DFT results

When BaZnOTe (P6_3mc, hexagonal) is calculated with HSE, the ε_inf is 5.45, the index of refraction (n) is 2.33, the birefringence Δn is 0.367, the reflectance R (hν < Eg) is 0.160 and the electronic dipole polarizability is 14.4 Å³ per formula unit.
We ran HSE on Li2O (Fm-3m) and found that its ε_inf is 2.69, its index of refraction (n) is 1.64, its birefringence Δn is 0.000, its reflectance R (hν < Eg) is 0.059 and its electronic dipole polarizability is 2.06 Å³ per formula unit. Experimentally, it has an electronic permittivity of 2.68 (infrared reflectivity) and a refractive index of 1.64 (at 590 nm).
We ran r²SCAN and r²SCAN+rVV10 on lead chloride hydroxide (Pb(OH)Cl) (C2/m, monoclinic) and found that its ε_inf is 4.32, its ionic dielectric constant is 16.1, its index of refraction (n) is 2.08, its birefringence Δn is 0.154, its reflectance R (hν < Eg) is 0.123 and its electronic dipole polarizability is 8.65 Å³ per formula unit.
We ran HSE on Cs3Lu2Cl9 (R-3c, rhombohedral) and found that its ε_inf is 2.77, its index of refraction (n) is 1.66, its birefringence Δn is 0.000, its reflectance R (hν < Eg) is 0.062 and its electronic dipole polarizability is 37.7 Å³ per formula unit.
We ran r²SCAN and HSE06 on Zn4MnS5 (P3m1) and found that its ε_inf is 5.11, its ionic dielectric constant is 2.97, its index of refraction (n) is 2.26, its birefringence Δn is 0.016, its reflectance R (hν < Eg) is 0.149 and its electronic dipole polarizability is 27.5 Å³ per formula unit.
We ran HSE on vanadyl selenite (VO(SeO3)) (P2_1/c, monoclinic) and found that its ε_inf is 3.90, its index of refraction (n) is 1.97, its birefringence Δn is 0.176, its reflectance R (hν < Eg) is 0.107 and its electronic dipole polarizability is 9.08 Å³ per formula unit.
We ran r²SCAN+U and HSE06 on MoP4O12 (P-1) and found that its ε_inf is 2.85, its ionic dielectric constant is 3.94, its index of refraction (n) is 1.69, its birefringence Δn is 0.094, its reflectance R (hν < Eg) is 0.065 and its electronic dipole polarizability is 20.1 Å³ per formula unit.
We ran r²SCAN+rVV10 and HSE06 on KCeSiS4 (P2_1, monoclinic) and found that its ε_inf is 4.29, its ionic dielectric constant is 6.04, its index of refraction (n) is 2.07, its birefringence Δn is 0.251, its reflectance R (hν < Eg) is 0.122 and its electronic dipole polarizability is 22.0 Å³ per formula unit.
When Cs4Zn3F10 (Cmce, orthorhombic) is calculated with r²SCAN, the ε_inf is 2.34, the ionic dielectric constant is 5.95, the index of refraction (n) is 1.53, the birefringence Δn is 0.003, the reflectance R (hν < Eg) is 0.044 and the electronic dipole polarizability is 22.8 Å³ per formula unit.
We ran HSE on HfP2Se6 (R3, rhombohedral) and found that its ε_inf is 6.74, its index of refraction (n) is 2.60, its birefringence Δn is 0.515, its reflectance R (hν < Eg) is 0.197 and its electronic dipole polarizability is 37.9 Å³ per formula unit.
When CrNbF6 (I4/mmm, tetragonal) is calculated with HSE, the ε_inf is 2.17, the index of refraction (n) is 1.47, the birefringence Δn is 0.002, the reflectance R (hν < Eg) is 0.036 and the electronic dipole polarizability is 9.19 Å³ per formula unit.
When Sr2InTiS5 (Cmc2_1, orthorhombic) is calculated with r²SCAN and HSE06, the ε_inf is 5.58, the ionic dielectric constant is 9.37, the index of refraction (n) is 2.36, the birefringence Δn is 0.088, the reflectance R (hν < Eg) is 0.164 and the electronic dipole polarizability is 30.2 Å³ per formula unit.
We ran r²SCAN+U and HSE06 on Ba2MnSi2O7 (P-42_1m, tetragonal) and found that its ε_inf is 2.84, its ionic dielectric constant is 5.55, its index of refraction (n) is 1.68, its birefringence Δn is 0.006, its reflectance R (hν < Eg) is 0.065 and its electronic dipole polarizability is 17.0 Å³ per formula unit.
We ran PBEsol+U on double perovskite Ca3ReO6 and found that its ε_inf is 6.58, its ionic dielectric constant is 17.8, its index of refraction (n) is 2.57, its birefringence Δn is 0.491, its reflectance R (hν < Eg) is 0.193 and its electronic dipole polarizability is 19.6 Å³ per formula unit.
When V2O3 (P-1) is calculated with r²SCAN+U and HSE06, the ε_inf is 5.52, the ionic dielectric constant is 9.57, the index of refraction (n) is 2.35, the birefringence Δn is 0.141, the reflectance R (hν < Eg) is 0.162 and the electronic dipole polarizability is 7.45 Å³ per formula unit.